Computed values

| Crystal | Symmetry | Functional | Remark | net magnetization [μB/atom] | measured |
|---|---|---|---|---|---|
| cubic perovskite SrCoO3 | Pm-3m | r2SCAN | - | 0.60 | net moment = 0.5 μB/atom (on a bulk sample) |
| OsW₂₃N₄₈ | C222 | r2SCAN | - | 0.00 | - |
| Sn3Si | P-4m2 | r²SCAN+rVV10 | - | 0.00 | - |
| Sr₂Pd₄In₃ | Cmce | r2SCAN | - | 0.00 | - |
| CsHgTl3 | I4mm | r2SCAN | - | 0.00 | - |
| Ag2HgGeTeS3 | Cm | HSE06 | - | 0.00 | - |
| Zr₇SnO₈Se₈ | R3 | r²SCANh | - | 0.00 | - |
| InGa₂AlO₆ | C2/c | r²SCANh | - | 0.00 | - |
| CdZn₁₅Ge₁₆O₄₈ | R3 | r²SCANh | - | 0.00 | - |
| GdFe₂Ge₂ | I4/mmm | r2SCAN | the magnetic order is undecided | 2.47 | - |
| Nd2PdO4 | I4/mmm | r2SCAN | 4f moments left out | 0.00 | - |
| InMoO₄ | Cmmm | r²SCAN+U | the magnetic order is undecided | 0.17 | - |
| MgSO₄ | Cmcm | HSEsol | - | 0.00 | - |
| stannite-type Cu₂HgSiTe₄ | - | r2SCAN | - | 0.00 | - |
| K₂SnBi | Pbcm | r2SCAN | - | 0.00 | - |
| Ca₂MgCu₂ | C2/c | r2SCAN | - | 0.00 | - |